K3Hg2Sc3O8 [P-1] was studied in hybrid DFT (HSE06), where its calculated energy gap equals 3.68 eV. LuRu₂ [P6₃/mmc] was studied in DFT (r2SCAN), where its calculated energy gap equals 0.00 eV. In the lab, it shows a band gap of 0 eV (C14, a metal, no gap). Within r2SCAN+rVV10, NaBe₄O₂NF₂ [R3̄m] is found to have a calculated energy gap of 5.67 eV. LiPtAl₂ [Fm3̄m] was studied in DFT (r2SCAN), where its calculated energy gap equals 0.00 eV. Within DFT (r2SCAN), Sr₂Rh [Pnma] is found to have a calculated energy gap of 0.00 eV. Within DFT (r2SCAN), sodium magnesium fluoride [P4/mbm] is found to have a calculated energy gap of 7.49 eV. Cu₃PSeS₃ [Pmn2₁] was studied in r2SCAN+rVV10, where its calculated energy gap equals 1.06 eV. Experimentally, it has a band gap of 2.06 eV (photoelectrochemical analysis). RbYS₂ [R3m] was studied in hybrid DFT (HSE06), where its calculated energy gap equals 3.44 eV. In the lab, RbYS2 (R-3m) shows a band gap of 4.04 eV (doped, band edge in photoluminescence excitation). Within DFT (r2SCAN), K3ZnPH2 [R3m] is found to have a calculated energy gap of 1.60 eV. Within hybrid DFT (HSE06), HfWO₅ [C2/c] is found to have a calculated energy gap of 4.19 eV. Within hybrid DFT (HSE06), K₂Ti(BO₃)₂ [R3̄m] is found to have a calculated energy gap of 3.63 eV. Cs₂HgSn [P6₃/mmc] was studied in hybrid DFT (HSE06), where its calculated energy gap equals 0.00 eV.